Simulation summary

With GGA-PBEsol, we obtain for rhombohedral NiCoSi<sub>4</sub> (space group #166) a density of states within about 0.2 eV of the Fermi level of 0.177 states/eV per atom.

Calculations on a neutral Sb antisite on the Te site (SbTe) (site 3 of 6) in a sheet of BiSb<sub>3</sub>Te<sub>6</sub> (20-atom cell, from the pure elements) with MACE-MPA-0 (machine-learned potential) yield a defect formation energy of 0.88 eV.

Calculations on a (010)-oriented surface of orthorhombic Al<sub>3</sub>AsSb<sub>2</sub> (space group #44) (6.4 Å film) with PBE+D3 (remark: doubtful: it includes the strain energy of another functional's geometry) yield a surface energy of 0.76 J/m2.

Calculations on a (001)-oriented surface of cubic GaV<sub>4</sub>S<sub>8</sub> (14.4 Å film) with LDA yield a density of states within about 0.2 eV of the Fermi level of 0.679 states/eV per atom, a spin polarisation near the Fermi level of 10.00 % and a largest spin moment on one atom of 0.542 μB.

Calculations on orthorhombic ordered W<sub>0.25</sub>Mo<sub>0.75</sub>SeTe (space group #44) with rVV10 yield a lattice constant a of 3.474 Å, a lattice constant b of 27.67 Å and a lattice constant c of 6.000 Å.

Calculations on a (111)-oriented surface of vacancy-ordered double perovskite cesium hexachlorotellurate(IV) (space group #225) (18.1 Å film) with HSE yield an electron affinity of 3.10 eV.

Calculations on a (010)-oriented surface of orthorhombic Ge<sub>2</sub>N<sub>2</sub>O (space group #36) (11.7 Å film) with HSE06@PBE yield an ionization energy of 7.52 eV.

Calculations on a (001)-oriented surface of rutile zinc(II) fluoride (space group #136) (4.7 Å film) with HSE06@PBE yield an ionization energy of 9.70 eV.

Calculations on Hf5ZrN6 (space group C2/m) with PET-OMAD-S (machine-learned potential) yield a shear modulus (Hill average) of 153.4 GPa, a Young's modulus (Hill average) of 384.7 GPa, a Poisson's ratio (Hill average) of 0.254, a longitudinal speed of sound in a polycrystal of 6.000 km/s, a transverse speed of sound in a polycrystal of 3.446 km/s and an elastic Debye temperature of 505.8 K.

With PBE+D3(BJ), we obtain for Bi2SbTe3 (space group P3m1) a lattice constant a of 4.385 Å and a lattice constant c of 23.65 Å.

In the lab, La2O3 (P-3m1) shows an electron affinity of 1.9 eV. With HSE06@PBE, we obtain for a (10-11)-oriented surface of hexagonal lanthanum(III) oxide (8.9 Å film) an electron affinity of 0.95 eV.

In the lab, InN (P63mc) shows a volume of 15.39 Å³/atom (diffraction). Calculations on cubic indium mononitride with MACE-MPA-0 (machine-learned potential) yield a volume of 16.2 Å³/atom.

With HSEsol, we obtain for a freestanding sheet of SnPbI<sub>4</sub> a theoretical band gap of 2.72 eV.

With LDA, we obtain for a neutral vacancy on the S sublattice (VS) (site 3 of 3) in trigonal ordered SnS<sub>1.5</sub>Te<sub>0.5</sub> (space group #156) (24-atom cell) a density of states within about 0.4 eV of the Fermi level of 0.279 states/eV per atom.

Calculations on Ta substituting for W (site 1 of 3) in W3MoSe7Te (space group Cm) (1 in 6) with r2SCAN+rVV10+SOC (remark: doubtful: it includes the strain energy of another functional's geometry) yield a substitution energy of -0.80 eV.

Calculations on Cu on the Ni site (CuNi) in tetragonal NiPtHf<sub>2</sub>Ge<sub>2</sub> (space group #115) (1 in 4) with GGA-PBEsol yield a theoretical widest gap near the Fermi level of 0.219 eV and a theoretical gap between filled and empty levels of 0.000 eV.

With LAK, we obtain for trigonal CuAl<sub>2</sub> (space group #164) a density of states within about 0.4 eV of the Fermi level of 0.239 states/eV per atom.

Calculations on a freestanding sheet of rhombohedral ReNa<sub>2</sub>I<sub>6</sub> (space group #148) (2 layers) with LDA yield a net moment of 0.33 μB/atom.

Calculations on orthorhombic Sn<sub>2</sub>Au<sub>2</sub>CuAg (space group #71) with PET-MAD-S 1.6 (machine-learned potential) yield a bulk modulus of 89 GPa.

With GGA-PBEsol, we obtain for a neutral vacancy on the Si sublattice (VSi) (site 4 of 8) in orthorhombic ordered Ge<sub>0.0625</sub>Si<sub>0.9375</sub> (space group #38) (32-atom cell, Ge-rich) a defect formation energy of 3.34 eV.

Calculations on P substituting for C (site 1 of 2) in Si5C2Ge3 (space group Cm) (1 in 6) with optB88-vdW (remark: doubtful: it includes the strain energy of another functional's geometry) yield a substitution energy of -1.79 eV.

Calculations on orthorhombic ordered W<sub>0.5</sub>Mo<sub>0.5</sub>GeSi (space group #38) with PET-OMat-S (machine-learned potential) yield a bulk modulus of 181 GPa.

Calculations on a (110)-oriented surface of chalcopyrite magnesium silicon diphosphide (8.1 Å film) with HSE06@PBE yield an electron affinity of 4.04 eV.

Calculations on orthorhombic NbScSi<sub>2</sub> (space group #26) with PET-OMAD-S (machine-learned potential) yield a lowest optical phonon at the zone centre (negative if imaginary) of 139.2 cm⁻¹.

Calculations on a (010)-oriented surface of orthorhombic VTaH (space group #43) (9.1 Å film) with r2SCAN+rVV10 yield a work function of 4.54 eV.

Calculations on Nb4Ag3Al6Si3 (space group Pmm2) with PET-OMat-S (machine-learned potential) yield a bulk modulus of 124 GPa.

Calculations on a thin film exposing the (001) face of ordered PtGe<sub>0.5</sub>Si<sub>0.5</sub> (about 11 Å thick (on the ordered crystal's own axes), with Pb for the outermost Si) with GGA-PBEsol yield a theoretical band gap of 0.00 eV.

Measurements on SrF2 (Fm-3m) find an ionisation energy of 10.96 eV (printed as work function, Fermi energy plus half the gap). With GGA-PBEsol, we obtain for a (111)-oriented surface of cubic strontium difluoride (16.9 Å film) an ionization energy of 7.71 eV.

Calculations on monoclinic NiRuSi<sub>2</sub> (space group #4) with MACE-MPA-0 (machine-learned potential) yield a volume of 12.2 Å³/atom.

With PET-OMAD-S (machine-learned potential), we obtain for the (11-20) surface of GaAlAsSb (space group P3m1) (8.4 Å film) a surface energy of 0.54 J/m2.

Calculations on Al substituting for Ge (site 2 of 3) in Ge3Si5 (space group R3m) (1 in 12) with PET-MAD-S 1.6 (machine-learned potential) yield a substitution energy of 0.46 eV.

Calculations on orthorhombic CoFe<sub>2</sub>Mn (space group #44) with PET-OMat-S (machine-learned potential) (remark: without LO-TO splitting) yield a top optical phonon of 306 cm-1.